crystal  space group  case  theory  remark  result  lab value
FeNbS4  Pm  -  rev-vdW-DF2  -  density 4.442 g/cm³; mean distance to the nearest neighbour 2.327 Å; lattice constant a 5.552 Å; lattice constant b 3.280 Å; lattice constant c 11.37 Å; β of the conventional cell 90.35 °  -
MnAu2  I4/mmm  -  PBE  -  density of states within about 0.2 eV of the Fermi level 0.310 states/eV per atom; mean Fermi velocity 8.138 10⁵ m/s; spin polarisation near the Fermi level -0.92 %; largest spin moment on one atom 3.838 μB  ordered moment 3.6 μB (powder, for Mn, 0 K, neutron diffraction)
LuSc2Mn3O9  P6_3cm  -  PBE+U  -  net moment 0.0 μB/atom  -
inverse perovskite La3InN  -  -2% biaxial strain parallel to (001)  optB88-vdW  doubtful: the pseudopotential, basis or grid may have caused an error; without LO-TO splitting  top optical phonon 338 cm-1  -
Sn5Ge4Si  Cm  under uniaxial strain of +2% in the [010] direction  r2SCAN  -  longest distance from Sn to its first shell of neighbours 2.835 Å; mean transverse strain -0.439 %  -
SnGe3Te4  Pm  +2% biaxial strain in the (001) plane  LDA  -  energy relative to the unstrained cell 5.144 meV/atom; mean in-plane stress, positive in tension 1.522 GPa  -
AuCoSn2  Pmma  -  PET-OMat-S (machine-learned potential)  -  energy of formation -0.1 eV/atom  -
MgV2O6  C2/m  -  PBE  without LO-TO splitting  top optical phonon 991 cm-1  MgV2O6 (monoclinic brannerite-type, C2/m): highest zone-centre phonon 922 cm⁻¹ (powder, 300 K, Raman)
Ga4SeS3  P3m1  -0.75% biaxial strain parallel to (0001)  PBE+D3(BJ)  -  calculated band gap 1.5 eV  -
WTiO4  Cmmm  -  PET-MAD-S 1.6 (machine-learned potential)  -  volume 11 Å³/atom  -
IrCo2Ni  R-3m  -  r2SCAN+rVV10  not the ground state  net moment 1.3 μB/atom  -
InGa4AlN6  Cm  +1% biaxial strain parallel to (010)  GFN1-xTB (tight binding)  -  volume 14 Å³/atom  -
Hf2ZrTiO8  R3m  under an applied pressure of 8 GPa  PBE  -  hole mass (harmonic mean over directions) 0.783 m_e  -
VW3  Cmmm  -  optB88-vdW  -  density of states within about 0.2 eV of the Fermi level 0.501 states/eV per atom; mean Fermi velocity 6.102 10⁵ m/s  -
TiNbCuAl5  P4/mmm  -  PBEsol  -  volume 15 Å³/atom  -
RbI  P6_3/mmc  1 GPa, relaxed from P63/mmc  B3LYP  -  calculated smallest direct gap 5.194 eV  RbI (rocksalt, Fm-3m) at ambient pressure: band gap 6.1 eV
SnGeSi2O8  C2  -  LDA  -  hole mass (harmonic mean over directions) 3.263 m_e  -
RuWO5  Amm2  -1.5% biaxial strain parallel to (100)  PBEsol  -  density of states at the Fermi level 0.257 states/eV per atom; mean in-plane stress, positive in tension -8.873 GPa  -
Ag2PdO2  Immm  +3.6% biaxial strain in the (001) plane  r2SCAN  -  volume 14 Å³/atom  unstrained Ag2PdO2 (Immm): volume 13.56 Å³/atom (diffraction)
TaWP2Cl2  P-6m2  -  PBE+D3(BJ)  -  volume 17 Å³/atom  -
MnSnAs  Fddd  -  PBE  -  energy of formation 0.0 eV/atom  -
BaPTe3  P2_1/c  -  PBE  -  calculated smallest direct gap 1.043 eV  -
Mg3GeZn2O6  P1  -  MACE-MPA-0 (machine-learned potential)  -  volume 13 Å³/atom  -
Ta2TiVC4  Pmmm  +0.8% biaxial strain parallel to (010)  PET-OMat-S (machine-learned potential)  -  energy relative to the unstrained cell 2.737 meV/atom; mean in-plane stress, positive in tension 5.098 GPa  -
NaMn4O8  R-3m  -  PBEsol  -  energy of formation -1.8 eV/atom  -
InGa2AlSe6  R3  +0.8% biaxial strain parallel to (0001)  PBEsol  -  energy relative to the unstrained cell 1.207 meV/atom; mean in-plane stress, positive in tension 1.150 GPa  -
ZrHf3O8  P2/m  -  PBEsol  -  density 8.398 g/cm³; mean distance to the nearest neighbour 2.077 Å; lattice constant a 4.822 Å; lattice constant b 3.209 Å; lattice constant c 9.645 Å; β of the conventional cell 90.06 °  -
In4Te2SeS  Pm  -  MACE-MPA-0 (machine-learned potential)  -  volume 31 Å³/atom  -
CoFe  R-3m  +1.5% [0001] uniaxial strain, lateral dimensions fixed  PET-OMat-S (machine-learned potential)  -  energy relative to the unstrained cell 2.249 meV/atom; uniaxial stress, positive in tension 4.155 GPa  -
SnSSe  -  isolated sheet, constrained to the WSSe lattice  PBE  -  density of states within about 0.2 eV of the Fermi level 0.652 states/eV per atom  -
NdVGe3  P6_3/mmc  -  PBE  -  energy of formation -0.5 eV/atom  -
AlP  P6_3mc  constrained to the AlAs lattice  PBE+D3(BJ)  -  calculated band gap 2.0 eV  unstrained AlP (zincblende, F-43m): band gap 2.41 eV (300 K, indirect)